[r2SCAN] wolframite-type gallium niobate, at 600 K: a-axis phonon thermal conductivity κph = 4.3 W/(m·K), phonon thermal conductivity along b = 2.9 W/(m·K), c-axis lattice thermal conductivity = 4.9 W/(m·K)
[r2SCAN+U] MgInCrO4 (P4122), at 300 K: a-axis phonon thermal conductivity κph = 24 W/(m·K), phonon thermal conductivity along b = 24 W/(m·K), c-axis lattice thermal conductivity = 26 W/(m·K)
[r2SCAN] F7SmSn (P2_1/c), at 600 K: lattice contribution to the thermal conductivity = 1.3 W/(m·K), monoisotopic lattice thermal conductivity = 1.3 W/(m·K), κ_lat (grain size 100 nm) = 1.2 W/(m·K), phonon thermal diffusivity Dph = 0.52 mm²/s, CV/V = 2.60 MJ/(m³ K), heat-capacity-weighted mean anharmonic linewidth relative to frequency (%) = 7.5
[r2SCAN] As2Ca4S (I-42d), at 300 K: lattice contribution to the thermal conductivity = 1.9 W/(m·K), monoisotopic lattice thermal conductivity = 1.9 W/(m·K), κ_lat (grain size 100 nm) = 1.7 W/(m·K), phonon thermal diffusivity Dph = 1.2 mm²/s, CV/V = 1.59 MJ/(m³ K), heat-capacity-weighted mean anharmonic linewidth relative to frequency (%) = 2.1
[r2SCAN+U] GeMnO6Te (P-31c), at 600 K: lattice contribution to the thermal conductivity = 5.0 W/(m·K), monoisotopic lattice thermal conductivity = 5.0 W/(m·K), κ_lat (grain size 100 nm) = 3.9 W/(m·K), phonon thermal diffusivity Dph = 1.5 mm²/s, CV/V = 3.32 MJ/(m³ K), heat-capacity-weighted mean anharmonic linewidth relative to frequency (%) = 2.8
[r2SCAN] Cs2Sn(IO3)6 (R-3), at 600 K: a-axis phonon thermal conductivity κph = 0.72 W/(m·K), phonon thermal conductivity along b = 0.72 W/(m·K), c-axis lattice thermal conductivity = 0.81 W/(m·K)
[r2SCAN] M'-yttrium tantalate, at 600 K: lattice contribution to the thermal conductivity = 3.5 W/(m·K), monoisotopic lattice thermal conductivity = 3.5 W/(m·K), κ_lat (grain size 100 nm) = 2.9 W/(m·K), phonon thermal diffusivity Dph = 1.1 mm²/s, CV/V = 3.11 MJ/(m³ K), heat-capacity-weighted mean anharmonic linewidth relative to frequency (%) = 4.1
[r2SCAN+rVV10] Sr2Ca2BiSbO (I4mm), at 300 K: a-axis phonon thermal conductivity κph = 4.2 W/(m·K), phonon thermal conductivity along b = 4.2 W/(m·K), c-axis lattice thermal conductivity = 1.8 W/(m·K)
[r2SCAN] MgMnMo2N4 (P2/c), at 600 K: lattice contribution to the thermal conductivity = 12 W/(m·K), monoisotopic lattice thermal conductivity = 13 W/(m·K), κ_lat (grain size 100 nm) = 11 W/(m·K), phonon thermal diffusivity Dph = 3.3 mm²/s, CV/V = 3.79 MJ/(m³ K), heat-capacity-weighted mean anharmonic linewidth relative to frequency (%) = 1.3
[r2SCAN+rVV10] TlDySe2 (R-3m), at 300 K: a-axis phonon thermal conductivity κph = 1.7 W/(m·K), phonon thermal conductivity along b = 1.7 W/(m·K), c-axis lattice thermal conductivity = 1.3 W/(m·K)
[r2SCAN] Hf2TiO6 (P42/mnm), at 300 K: a-axis phonon thermal conductivity κph = 7.0 W/(m·K), phonon thermal conductivity along b = 7.0 W/(m·K), c-axis lattice thermal conductivity = 8.2 W/(m·K)
[r2SCAN] Ba4MgSi2N6 (Fddd), at 300 K: lattice contribution to the thermal conductivity = 2.9 W/(m·K), monoisotopic lattice thermal conductivity = 3.0 W/(m·K), κ_lat (grain size 100 nm) = 2.5 W/(m·K), phonon thermal diffusivity Dph = 1.6 mm²/s, CV/V = 1.82 MJ/(m³ K), heat-capacity-weighted mean anharmonic linewidth relative to frequency (%) = 2.4
[r2SCAN+rVV10] P4Si2Sr3 (C2/c), at 300 K: a-axis phonon thermal conductivity κph = 3.7 W/(m·K), phonon thermal conductivity along b = 3.4 W/(m·K), c-axis lattice thermal conductivity = 3.7 W/(m·K)
[r2SCAN] erbium niobate (C2/c), at 600 K: a-axis phonon thermal conductivity κph = 3.0 W/(m·K), phonon thermal conductivity along b = 2.4 W/(m·K), c-axis lattice thermal conductivity = 3.0 W/(m·K)
[r2SCAN+U] Rh2O3(II)-type ferric oxide, at 300 K: lattice contribution to the thermal conductivity = 8.7 W/(m·K), monoisotopic lattice thermal conductivity = 8.8 W/(m·K), κ_lat (grain size 100 nm) = 5.9 W/(m·K), phonon thermal diffusivity Dph = 2.7 mm²/s, CV/V = 3.24 MJ/(m³ K), heat-capacity-weighted mean anharmonic linewidth relative to frequency (%) = 2.3; vs expt.: Fe2O3 (R-3c): thermal conductivity 15 W/(m K) (298 K)
[r2SCAN] K2Zn2Be2Si3O11 (Imma), at 600 K: lattice contribution to the thermal conductivity = 1.7 W/(m·K), monoisotopic lattice thermal conductivity = 1.7 W/(m·K), κ_lat (grain size 100 nm) = 1.6 W/(m·K), phonon thermal diffusivity Dph = 0.58 mm²/s, CV/V = 2.98 MJ/(m³ K), heat-capacity-weighted mean anharmonic linewidth relative to frequency (%) = 5.9
[r2SCAN] NdPO4 (P6222), at 300 K: lattice contribution to the thermal conductivity = 4.6 W/(m·K), monoisotopic lattice thermal conductivity = 4.7 W/(m·K), κ_lat (grain size 100 nm) = 3.3 W/(m·K), phonon thermal diffusivity Dph = 2.6 mm²/s, CV/V = 1.80 MJ/(m³ K), heat-capacity-weighted mean anharmonic linewidth relative to frequency (%) = 1.6; vs expt.: NdPO4 (P21/c): thermal conductivity 4.4 W/(m K) (polycrystal, 323 K)
[r2SCAN] GdO8V2Y (I-4m2), at 600 K: a-axis phonon thermal conductivity κph = 3.7 W/(m·K), phonon thermal conductivity along b = 3.7 W/(m·K), c-axis lattice thermal conductivity = 4.5 W/(m·K)
[r2SCAN+rVV10] Br7Nb3S (P3m1), at 300 K: a-axis phonon thermal conductivity κph = 5.6 W/(m·K), phonon thermal conductivity along b = 5.6 W/(m·K), c-axis lattice thermal conductivity = 1.3 W/(m·K)
[r2SCAN+U] CoMg5O6 (C2/m), at 300 K: lattice contribution to the thermal conductivity = 24 W/(m·K), monoisotopic lattice thermal conductivity = 25 W/(m·K), κ_lat (grain size 100 nm) = 13 W/(m·K), phonon thermal diffusivity Dph = 7.2 mm²/s, CV/V = 3.33 MJ/(m³ K), heat-capacity-weighted mean anharmonic linewidth relative to frequency (%) = 0.91
[r2SCAN] La2MoO6 (I4_1/acd), at 300 K: lattice contribution to the thermal conductivity = 3.1 W/(m·K), monoisotopic lattice thermal conductivity = 3.1 W/(m·K), κ_lat (grain size 100 nm) = 2.6 W/(m·K), phonon thermal diffusivity Dph = 1.4 mm²/s, CV/V = 2.18 MJ/(m³ K), heat-capacity-weighted mean anharmonic linewidth relative to frequency (%) = 3.1
[r2SCAN+U] BaMn3O14P4 (P2_1/c), at 300 K: lattice contribution to the thermal conductivity = 2.2 W/(m·K), monoisotopic lattice thermal conductivity = 2.2 W/(m·K), κ_lat (grain size 100 nm) = 1.7 W/(m·K), phonon thermal diffusivity Dph = 0.99 mm²/s, CV/V = 2.19 MJ/(m³ K), heat-capacity-weighted mean anharmonic linewidth relative to frequency (%) = 2.2
[r2SCAN] SrMgP3O2N5 (P21/c), at 600 K: a-axis phonon thermal conductivity κph = 2.5 W/(m·K), phonon thermal conductivity along b = 2.5 W/(m·K), c-axis lattice thermal conductivity = 2.0 W/(m·K)
[r2SCAN] InAl4S7 (Pmn21), at 600 K: lattice contribution to the thermal conductivity = 1.6 W/(m·K), monoisotopic lattice thermal conductivity = 1.6 W/(m·K), κ_lat (grain size 100 nm) = 1.2 W/(m·K), phonon thermal diffusivity Dph = 1.0 mm²/s, CV/V = 1.63 MJ/(m³ K), heat-capacity-weighted mean anharmonic linewidth relative to frequency (%) = 3.1